DFT results

| Formula | Space group | System | Functional | Remark | Result | measured |
|---|---|---|---|---|---|---|
| manganese(II) metasilicate (MnSiO₃) | C2/c | - | PBE+U | - | volume 12 A^3/atom | MnSiO3 (P-1): volume 11.60 Å³/atom (diffraction) |
| LiZn₇ intermetallic | P-6m2 | - | MACE-MPA-0 (machine-learned potential) | - | volume 15 A^3/atom | - |
| manganese platinum nitride Mn₃PtN | P-4m2 | -1.2% (001) biaxial strain | DFT-LDA | - | density of electronic states g(E) within roughly 0.4 eV on either side of the Fermi level 0.937 states/eV per atom; largest local magnetic moment (spin contribution) 2.535 μ_B | - |
| CrFeSeTe | P3m1 | - | MACE-MPA-0 (machine-learned potential) | - | formation enthalpy 0.0 eV per atom | - |
| AgCuAl₂ intermetallic | P-3m1 | - | PET-OMAD-S (machine-learned potential) | - | formation enthalpy 0.0 eV per atom | - |
| cubic HfO2 | Fm-3m | - | revPBE | - | volume 11 A^3/atom | volume 11.15 Å³/atom (diffraction) |
| magnesium zinc oxide MgZn₅O₆ | P3m1 | -1% (0001) biaxial strain | GGA-PBE | - | (0001) out-of-plane strain 0.940 % | - |
| CdHgSe2 | P4/mmm | started as P4/mmm | LAK | doubtful: it includes the strain energy of another functional's geometry | formation enthalpy -0.2 eV per atom | - |
| BaAu₂PAs | I4mm | - | DFT-LDA | - | density of electronic states g(E) within roughly 0.2 eV on either side of the Fermi level 0.242 states/eV per atom | - |
| CsCdBr3 | P63/mmc | +0.5% uniaxial strain along [0001] | PET-OMAD-S (machine-learned potential) | - | strain energy Es 0.068 meV per atom; uniaxial normal stress (compression negative) 0.136 GPa | - |
| 3C-carborundum | F-43m | -2% (001) biaxial strain | GGA-PBEsol | - | density 3.303 g/cm3; mean nearest-neighbour distance 1.871 Å; min. Si–1NN distance 1.871 Å; longest Si–neighbour distance in the first coordination sphere 1.871 Å; (001) out-of-plane strain 1.372 % | unstrained SiC (β, F-43m): density 3.2 g/cm³ (powder) |
| H4Pb2CuO4Cl2 | P4mm | -2% biaxial strain in the (001) plane | CHGNet 0.3.0 (machine-learned potential) | - | volume 15 A^3/atom | unstrained H4Pb2CuO4Cl2 (P4mm): volume 14.63 Å³/atom (diffraction) |
| platinum molybdenum selenide PtMoSe₄ | P2/m | - | DFT-LDA | - | density of electronic states g(E) within roughly 0.2 eV on either side of the Fermi level 0.597 states/eV per atom | - |
| TiMo₂Ni₉ intermetallic | R3m | - | DFT-LDA | - | density of electronic states g(E) within roughly 0.4 eV on either side of the Fermi level 0.880 states/eV per atom | - |
| hafnium zirconate (HfZrO₄) | Cmmm | +3% (001) biaxial strain, out-of-plane dimension fixed | GGA-PBEsol | - | static dielectric constant κ 44 | Hf0.5Zr0.5O2 (alloy, Pca21): static permittivity 36 (10 nm film, 1 kHz, zero bias, oxygen-rich (10 s ozone dose), ferroelectric, small-signal capacitance) |
| Sb₄SeTe₅ | P1 | - | r²SCAN+D3(BJ) | - | longest Sb–neighbour distance in the first coordination sphere 3.211 Å | - |
| M'-YTaO4 | P2/c | +2% biaxial strain in the (100) plane | GGA-PBEsol | - | volume 12 A^3/atom | unstrained YTaO4 (P2/c): volume 12.22 Å³/atom (diffraction) |
| 2H β-gallium monoselenide | - | -1.5% (0001) biaxial strain | PET-MAD-S 1.6+D3(BJ) (machine-learned potential) | - | volume 24 A^3/atom | unstrained GaSe (P63/mmc): volume 24.24 Å³/atom (diffraction) |
| titanium(III) orthophosphate (TiPO₄) | Cmcm | - | r2SCAN meta-GGA | doubtful | density of electronic states g(E) within roughly 0.4 eV on either side of the Fermi level 0.208 states/eV per atom | - |
| BaNaAgSnSe₄ | C2 | - | PBEsol0 | - | theoretical electronic band gap 2.2 eV | - |
| In₂PSb | P3m1 | +0.5% (0001) biaxial strain | SCAN | - | density of electronic states g(E) within roughly 0.2 eV on either side of the Fermi level 0.034 states/eV per atom | - |
| ThCo₂Sn₂ intermetallic | P4/nmm | ferromagnetic (100) sheets with alternating magnetization | GGA-PBEsol | - | volume 19 A^3/atom | - |
| Ga₂SeTe₂ | - | ultrathin sheet | DFT-LDA | - | density of electronic states g(E) within roughly 0.2 eV on either side of the Fermi level 0.389 states/eV per atom | - |
| Ga₄AsSb₃ | R3m | +4.5% (0001) biaxial strain | GGA-PBEsol | - | strain energy Es 36.58 meV per atom; ⟨σ∥⟩ (tension positive) 4.546 GPa | - |